| Crystal | Symmetry | System | Method | Remark | Result | lab value |
|---|---|---|---|---|---|---|
| Sr4CaPtPb2 | Fmmm | - | r²SCAN | - | largest site-resolved magnetic moment 0.02 μ_B; μ0M 0.02 T; spin polarization ratio at the Fermi energy (absolute value) 33 %; min(E_non-FM) − EFM 5 meV per magnetic atom | - |
| Sr2NiH2O2 | I4/mmm | - | r2SCAN linear response, Monte Carlo | - | linear-response Néel temperature TN 590 K | - |
| LaOsIrP | P4/nmm | - | r²SCAN | - | formation energy from the elements -0.47 eV atom⁻¹ | - |
| Cs3Fe2Te4F | Imm2 | - | r2SCAN linear response | - | spin-wave bandwidth (linear response) 132 meV; Curie-Weiss temperature from linear response -1036 K; linear-response magnon speed 58.9 km/s | - |
| AgInTe2 (silver indium telluride) | I-42d | - | HSE | - | calculated minimum direct band gap 0.99 eV; calculated density 5.80 g cm⁻³ | smallest direct gap 1.12 eV (300 K, absorption), density 6.12 g/cm³ (chalcopyrite, X-ray) |
| BeGaAsTe | P1 | - | r²SCAN | - | magnetic moment per atom 0.00 μ_B/atom | - |
| KTlO | C2/m | - | r2SCAN+rVV10 | - | formation energy from the elements -1.13 eV atom⁻¹ | - |
| KLuHgTe3 | R3m | - | r²SCAN | - | calculated energy band gap 1.06 eV | - |
| Ra2AcBiO6 | R-3 | - | r²SCAN | - | magnetic moment per atom 0.00 μ_B/atom | - |
| Cs2Hg3Te4 | P42/mcm | - | HSE | - | calculated energy band gap 0.87 eV | - |
| BiCl3 (bismuth trichloride) | P-1 | - | r2SCAN+D4 | - | calculated density 4.57 g cm⁻³; E_compound − E_competing phases 21 meV atom⁻¹ | BiCl3 (Pna21): density 4.75 g/cm³ (given as specific gravity) |
| CsSiI3 | R3m | - | HSE | - | calculated minimum direct band gap 1.02 eV; bandgap calculated with spin–orbit coupling (SOC) 0.98 eV | - |
| keatite (silicon dioxide) | - | - | r²SCAN | - | formation energy from the elements -3.01 eV atom⁻¹ | SiO2 (α-quartz, P3221): formation enthalpy -910.7 kJ/mol, or -3.1463 eV/atom (298 K) |
| PdPt2I6 | P-1 | - | r2SCAN+rVV10 | - | formation energy from the elements -0.16 eV atom⁻¹ | - |
| BeSn(BO3)2 | R-3 | - | DD-r2SCANH with spin-orbit coupling | - | calculated energy band gap 7.39 eV | - |
| BaTbCuO2(BO3) | P4bm | - | a study of an altermagnet's splitting in HSE06 (with r2SCAN's k-mesh correction) | from a coarse k-mesh | average altermagnetic splitting ⟨ΔE⟩ from HSE06 0.016 eV | - |
| double perovskite Sr2ScReO6 | - | - | r²SCAN | - | formation energy from the elements -2.95 eV atom⁻¹ | - |
| Cs2CaPdF6 | I4/mmm | - | r²SCAN | - | atomic volume 19.0 Å3/atom | - |
| PrMgCo4 | F-43m | - | r²SCAN | - | atomic volume 15.1 Å3/atom | - |
| Sr2LaNbO6 | Pc | - | r²SCAN | - | magnetic moment per atom 0.00 μ_B/atom | - |
| NiTa5S4 | Aem2 | - | r²SCAN | - | magnetic moment per atom 0.00 μ_B/atom | - |
| Tl2HgZnF6 | R-3 | gap: HSE06, wavelength: 589, thickness: 500 | r2SCAN with independent particles and HSE06's gap, where absorption reaches 1 per μm | - | photon energy at which the absorption coefficient reaches 1 μm⁻¹ 4.79 eV | - |
| NaBaP | P63/mmc | - | HSEsol | - | atomic volume 27.6 Å3/atom | NaBaP (P-62m): volume 28.37 Å³/atom (diffraction) |
| MgCdI4 | Cm | gap: HSE06, wavelength: 589, thickness: 500 | r2SCAN+rVV10 with independent particles and HSE06's gap, where absorption reaches 1 per μm | by direct transitions alone, 0.39 eV above the indirect gap | photon energy at which the absorption coefficient reaches 1 μm⁻¹ 3.78 eV | - |
| Rb2MnF4 | I4/mmm | - | r2SCANh | - | formation energy from the elements -3.04 eV atom⁻¹ | - |
| BaAu2SiS4 | C2221 | - | HSEsol | - | magnetic moment per atom 0.00 μ_B/atom | - |
| BaCr2O4 | P21/m | - | r²SCAN | - | magnetic moment per atom 0.00 μ_B/atom | - |
| CuZn2GaTe4 | I-42m | - | GGA-PBEsol | - | atomic volume 27.3 Å3/atom | - |
| YCo3 | R-3m | - | GGA-PBE | - | atomic volume 14.6 Å3/atom | volume 14.77 Å³/atom (diffraction) |
| Zr3Fe3Ga2Si | P-62m | - | GGA-PBE | - | formation energy from the elements -0.51 eV atom⁻¹ | - |
| LaCo4Ni5Zn4 | I4/mcm | - | r²SCAN | the magnetic order is undecided | magnetic moment per atom 0.53 μ_B/atom | - |
| Mn8FeH | I4/mmm | - | r²SCAN | - | formation energy from the elements 0.03 eV atom⁻¹ | - |